{"formula": "Mn3Ni3Sn2", "sg": "P4mm, #99", "xc": "PBEsol", "average volume per atom [Å^3/atom]": 13}
{"formula": "ordered LiTa0.5Nb0.5S3", "sg": "R3, #146", "case": "(0001) biaxial strain, ε = +1%", "xc": "PET-MAD-S 1.6 (machine-learned potential)", "average volume per atom [Å^3/atom]": 19}
{"formula": "LiCaBi", "sg": "F-43m", "xc": "PBEsol", "average volume per atom [Å^3/atom]": 31}
{"formula": "ordered CdS0.25Se0.5Te0.25", "sg": "Pm, #6", "case": "(010) biaxial strain, ε = +1.5%", "xc": "PET-MAD-S 1.6 (machine-learned potential)", "average volume per atom [Å^3/atom]": 30}
{"formula": "ThTc2Si2", "sg": "I4/mmm, #139", "case": "(001) biaxial strain, ε = +0.8%", "xc": "PBEsol", "average volume per atom [Å^3/atom]": 17}
{"formula": "GeSb2Se2Te2", "sg": "R3m", "xc": "rVV10", "average volume per atom [Å^3/atom]": 30}
{"formula": "ordered Sn0.25Ge0.25Si0.5O2", "sg": "Immm, #71", "case": "pressurized to 3 GPa", "xc": "rigid-ion Morse (force field)", "average volume per atom [Å^3/atom]": 9}
{"formula": "NaNdS2", "sg": "R-3m, #166", "xc": "r2SCAN+D3(BJ)-ATM", "average volume per atom [Å^3/atom]": 24}
{"formula": "NaSnP", "sg": "P4/nmm, #129", "xc": "MACE-MPA-0 (machine-learned potential)", "average volume per atom [Å^3/atom]": 28}
{"formula": "TiTaO4", "sg": "I-4m2, #119", "xc": "SevenNet-0 (machine-learned potential)", "average volume per atom [Å^3/atom]": 13}
{"formula": "PdP2", "sg": "C2/c, #15", "case": "(001) biaxial strain, ε = +1%", "xc": "LDA", "average volume per atom [Å^3/atom]": 16}
{"formula": "ZrTe2", "sg": "Cmce, #64", "xc": "PBE+D3(BJ)", "average volume per atom [Å^3/atom]": 30}
{"formula": "SiC", "sg": "Cm", "observed": "SiC (51-layer polytype, R3m): volume = 10.34 Å³/atom (diffraction)", "xc": "PBEsol", "average volume per atom [Å^3/atom]": 11}
{"formula": "ZrSi4C5", "sg": "R3m, #160", "xc": "PBE", "average volume per atom [Å^3/atom]": 12}
{"formula": "thortveitite-type Zn2V2O7", "case": "[100] axis strained uniaxially by -1.2%", "observed": "unstrained Zn2V2O7 (C2/m): volume = 12.71 Å³/atom (diffraction)", "xc": "r2SCAN", "average volume per atom [Å^3/atom]": 12}
{"formula": "VPF", "sg": "Cmmm, #65", "xc": "PW91", "remark": "not the ground state", "average volume per atom [Å^3/atom]": 15}
{"formula": "InAlO3", "sg": "P63/mmc, #194", "case": "(10-10) biaxial strain, ε = -1%", "xc": "PBE", "average volume per atom [Å^3/atom]": 11}
{"formula": "epsilon-Ag3Sn", "sg": "Pmmn", "case": "-0.8% uniaxial strain along [001]", "observed": "unstrained Ag3Sn (Pmmn): volume = 18.49 Å³/atom (diffraction)", "xc": "LDA", "average volume per atom [Å^3/atom]": 18}
{"formula": "Na2O", "sg": "Pn-3m", "observed": "Na2O (Fm-3m): volume = 14.25 Å³/atom (diffraction)", "xc": "r2SCAN", "average volume per atom [Å^3/atom]": 21}
{"formula": "Ru2Cu2Al", "sg": "I4/mmm", "xc": "PBE", "average volume per atom [Å^3/atom]": 13}
{"formula": "Ta3VN4O4", "sg": "Cm, #8", "case": "[010] axis strained uniaxially by +3%", "xc": "r2SCAN", "average volume per atom [Å^3/atom]": 13}
{"formula": "Hf4S2Se3Te3", "sg": "P3m1", "xc": "r2SCAN+D3(BJ)", "average volume per atom [Å^3/atom]": 26}
{"formula": "CaRh2O4", "sg": "Fd-3m, #227", "case": "[111] axis strained uniaxially by +1.5%", "observed": "unstrained CaRh2O4 (Pnma): volume = 10.48 Å³/atom (diffraction)", "xc": "SevenNet-l3i5 (machine-learned potential)", "average volume per atom [Å^3/atom]": 13}
{"formula": "CuSn3", "sg": "P63/mmc, #194", "xc": "PBEsol", "average volume per atom [Å^3/atom]": 24}
{"formula": "CdZn5S6", "sg": "P3m1, #156", "xc": "Stillinger-Weber (force field)", "average volume per atom [Å^3/atom]": 21}
{"formula": "ordered ScGa0.5Al0.5O3", "sg": "Cm, #8", "case": "[100] axis strained uniaxially by -0.75%", "xc": "PBEsol", "average volume per atom [Å^3/atom]": 11}
{"formula": "W4S5Te3", "sg": "P3m1", "case": "+1% uniaxial strain along [1-100]", "xc": "PBE+D3(BJ)", "average volume per atom [Å^3/atom]": 20}
{"formula": "ordered W0.5Mo0.5O3", "sg": "P4mm, #99", "xc": "r2SCAN", "average volume per atom [Å^3/atom]": 14}
{"formula": "In3ClBr2", "sg": "P-6m2", "xc": "PET-OMat-S (machine-learned potential)", "average volume per atom [Å^3/atom]": 36}
{"formula": "ordered Sn0.3Si0.2Ge0.5", "sg": "R3m, #160", "case": "[0001] axis strained uniaxially by +0.8%", "xc": "GFN1-xTB (tight binding)", "average volume per atom [Å^3/atom]": 26}
{"formula": "ScCu2InO4", "sg": "C2/m", "case": "+1.2% biaxial strain in the (100) plane", "xc": "PBEsol", "average volume per atom [Å^3/atom]": 13}
{"formula": "perovskite YCrO3", "xc": "MACE-MPA-0 (machine-learned potential)", "remark": "not the ground state", "average volume per atom [Å^3/atom]": 11}